ordered Ga$_{0.875}$Al$_{0.125}$P in F$\bar{4}$3m, no. 216 by HSE -> energy of formation -0.5 eV/atom
Na3Pd in Fm-3m, (331) surface by r²SCAN -> work function 2.6 eV
CsK$_{2}$Au$_{3}$Sb$_{2}$ in R$\bar{3}$m, no. 166 by r2SCAN+rVV10 -> energy of formation -0.5 eV/atom
Zr$_{4}$PtGa in P4/mcc, no. 124, (221) slab by r²SCAN -> surface energy 1.9 J/m2
TiSn$_{4}$O$_{10}$ in P$\bar{1}$, no. 2 by py-sc-fermi, on r2SCAN's energies with HSE06's band edges -> Fermi level at 300 K, above the valence-band top 1.04 eV, log10 of the free holes per cm³ at 300 K 2.3, log10 of the dissolved acceptor atoms per cm³ 17.5
CaCu$_{4}$P$_{3}$ in P4/mmm, no. 123 by r²SCAN -> energy of formation -0.5 eV/atom
CaCu6Ge2 in P4/mmm by r²SCAN -> bulk modulus 105 GPa
ordered Mg$_{0.5}$Cd$_{0.5}$Br$_{2}$ in I$\bar{4}$, no. 82 by a hybrid's calculation of manganese's light (HSE06 ΔSCF on r2SCAN+U's structure, scaled to measurement) -> energy of Mn²⁺'s emission 2.189 eV
Zr2N2Se in P63/mmc by the study of doping limits (r2SCAN, against HSE06's band edges) -> n-type doping limit below the conduction-band bottom -1.42 eV, p-type doping limit above the valence-band top -0.05 eV
NaYSe$_{2}$ in R$\bar{3}$m, no. 166, (10$\bar{1}$7) slab by r2SCAN+rVV10 -> surface energy 0.6 J/m2
ScMoSi in Pnma, no. 62, (001) slab by r²SCAN -> surface energy 2.3 J/m2
LaBiO$_{3}$ in R3c, no. 161 by r2SCAN+rVV10 -> volume 17 Å³/atom